Simulation summary

Compound, Symmetry, System, Method, Remark, Result, observed
ordered Sn0.25Ge0.75(11-20) slab, P3m1, 8.3 Å layer with hydrogen surface passivation, DFT-PBEsol, -, conduction band minimum below the vacuum level 3.52 eV, -
rubidium tetrafluoroborate, Cmcm, "neutral V_Rb center, periodic cell with 36 atoms", DFT-r2SCAN, -, net μ_spin per cell 1 μ_B; maximum atom-resolved spin moment 0.094 μ_B, -
ordered GeS0.5Se0.5, Pmc2_1, "isolated sheet, 1-layer", DFT-HSE06, -, calculated smallest valence-to-conduction band gap at the same k-point 2.050 eV, "bulk GeS0.5Se0.5 (alloy, Pnma): smallest direct gap = 1.38 eV (polarised absorption and photoreflectance)"
hexagonal niobium diboride, -, at a (0001) biaxial strain of +1.2%, TPSS, -, average DOS within approximately ±0.4 eV of the Fermi level 0.314 states/eV per atom, -
Al2NP(11-20) slab, P3m1, t_film = 5.2 Å, r2SCAN+D4, doubtful: it includes the strain energy of another functional's geometry, surface energy 0.94 J/m2, -
A7 antimony(10-11) slab, -, t_film = 10.8 Å, DFT-PBE, -, WF 4.52 eV, "Sb (rhombohedral, R-3m): work function = 4.55 eV"
2H-niobium disulfide, -, "isolated sheet, 2 monolayers", PBE+D3(BJ), -, WF 6.08 eV, -
BiGaZr2(010) slab, Amm2, t_film = 7.8 Å, DFT-PBEsol, -, WF 3.92 eV, -
GeSb2SeTe3, R3m, "sheet, 1 layer", rev-vdW-DF2, -, nearest-neighbor distance averaged over all atoms 2.929 Å; thickness t measured between outermost atomic centres 11.06 Å; lattice constant a 4.171 Å, -
Ga2AsBi(11-20) slab, R3m, t_film = 8.4 Å, DFT (LDA), -, nearest-neighbor distance averaged over all atoms 2.495 Å; geometric slab thickness excluding atomic radii 7.386 Å; shortest interatomic distance 2.422 Å, -
SnLi2N2(11-20) slab, P-3m1, t_film = 6.5 Å, DFT-HSE06, -, calculated band-gap energy 1.88 eV, -
anatase TiO2, I41/amd, "(110) surface, 6.7 Å film", DFT-PBEsol, -, surface energy 1.38 J/m2, "TiO2 (anatase, I41/amd): mean surface energy = 0.74 J/m² (anhydrous surface)"
beta1-Cu3Al, Fm-3m, "neutral Al vacancy, 32-atom cell", DFT-PBE, -, average DOS within approximately ±0.4 eV of the Fermi level 0.281 states/eV per atom, -
VIn2PO8, Amm2, -, DFT (LDA), doubtful: it includes the strain energy of another functional's geometry, formation energy per atom -2.31 eV atom⁻¹, -
vanadium(II) fluoride(001) slab, P4_2/mnm, t_film = 8.2 Å, DFT-PBE, -, WF 2.56 eV, -
distrontium cuprate(001) slab, Immm, t_film = 19.0 Å, DFT-PBE, doubtful, average DOS within approximately ±0.2 eV of the Fermi level 0.119 states/eV per atom, -
Ti2N2S, Cmc21, -, SevenNet-0 (machine-learned potential), -, modulus of rigidity (Hill average) 14.42 GPa; polycrystalline Young's modulus (Hill) 34.82 GPa; maximum zone-centre phonon frequency ω_max of the modelled cell 618.7 1/cm; ν_H 0.207; longitudinal sound velocity v_l (polycrystalline) 3.749 km/s; S-wave velocity of the polycrystalline material 2.278 km/s, -
BiSb3Se2Te4, -, isolated sheet, HSEsol, -, ionization energy 5.48 eV, -
InAgAu3, P3m1, "Sn_In center, 1-in-6 replacement", DFT-PBE, -, average DOS within approximately ±0.4 eV of the Fermi level 0.370 states/eV per atom, -
chromium(III) chloride, -, isolated sheet, DFT-PBEsol, -, maximum atom-resolved spin moment 2.631 μ_B, -
MnP-type PtGe, Pnma, "(010) surface, 5.6 Å film", DFT-PBE, -, calculated band-gap energy 0.00 eV, "bulk PtGe (Pnma): band gap = 0 eV (a metal, no gap)"
GdYSb2, R-3m, -, DFT-PBE, -, average DOS within approximately ±0.4 eV of the Fermi level 0.346 states/eV per atom; spin polarization around the Fermi energy -46.82 %; maximum atom-resolved spin moment 6.958 μ_B, -
CdZn2O3(100) slab, Cmc2_1, t_film = 10.2 Å, r2SCAN+D4, -, conduction band minimum below the vacuum level 5.31 eV, -
NiAs-type molybdenum mononitride(10-10) slab, -, t_film = 7.5 Å, DFT (LDA), -, nearest-neighbor distance averaged over all atoms 2.097 Å; geometric slab thickness excluding atomic radii 6.262 Å; shortest interatomic distance 2.079 Å, -
Cu2NbTi(001) slab, P2/m, t_film = 8.8 Å, DFT-PBEsol, -, surface energy 2.29 J/m2, -
PtIn2, -, "(111) film, about 15 Å thick, with Sn for the outermost In", DFT (LDA), -, WF 4.55 eV, -
MoSSe, Cm, "isolated sheet, 2 monolayers", HSE06@PBE, -, conduction band minimum below the vacuum level 3.78 eV, -
rock-salt BaS, Fm-3m, -, DFT-PBEsol, -, lattice constant a 6.349 Å; mass per unit volume 4.396 g/cc; nearest-neighbor distance averaged over all atoms 3.175 Å; shortest interatomic distance 3.175 Å, "a = 6.384 Å, density = 4.25 g/cm³"
iron(II) oxide(101) slab, P4_2/mmc, t_film = 4.9 Å, DFT-PBE, not the ground state, total magnetic moment per atom 1.50 Bohr magnetons per atom, -
silver, Fm-3m, -, DFT-PBEsol, -, average DOS within approximately ±0.2 eV of the Fermi level 0.274 states/eV per atom; average Fermi velocity 13.98 10⁵ m/s, -
CdYCsSe3, Cmcm, -, HSE06@PBE, -, calculated band-gap energy 2.95 eV, "optical gap = 2.54 eV (for light along the 11.1 Å axis, at an unstated temperature, by optical absorption, on a single crystal)"
TiZnO2Cl2, -, isolated sheet, DFT-PBE, -, calculated band-gap energy 2.17 eV, -